InSbS₂ [P4/mmm] | PBEsol | bulk modulus 67 GPa
Mg₂Hg₃S₄Se [I4̄m2] | PBEsol | density 5.697 g/cm³ | ⟨d_NN⟩ 2.513 angstrom | lattice constant a 4.155 angstrom | unit cell dimension c 28.96 angstrom | average of the 4 shortest interatomic distances from the Hg site 2.550 angstrom
CuSnSb [F4̄3m] | vdW-DF-cx | longitudinal acoustic velocity (polycrystalline average) 3.383 km/s | transverse elastic wave velocity in the polycrystal 1.279 km/s | θ_D from elastic constants 151.0 K
AuCu₂Sn₃ [P6₃/mmc] | MS2 (remark: doubtful: it includes the strain energy of another functional's geometry) | E_f -0.16 eV per atom
LaO₂ [C2/m] | RPA@r2SCAN | E_f -3.09 eV per atom
Ti₃In [I4/mmm] | PET-OMAD-S (machine-learned potential) | cell volume per atom 17.5 Å3/atom
A15 Fe [Pm3̄n] | PBEsol | cell volume per atom 10.9 Å3/atom [measured: Fe (Im-3m): volume 11.78 Å³/atom (diffraction)]
galena (PbS) [Fm-3m], +1% biaxial strain in the (110) plane, other dimensions held | AM05 | lowest q = 0 optical phonon frequency ν_opt (minus sign if imaginary) 53.14 cm-1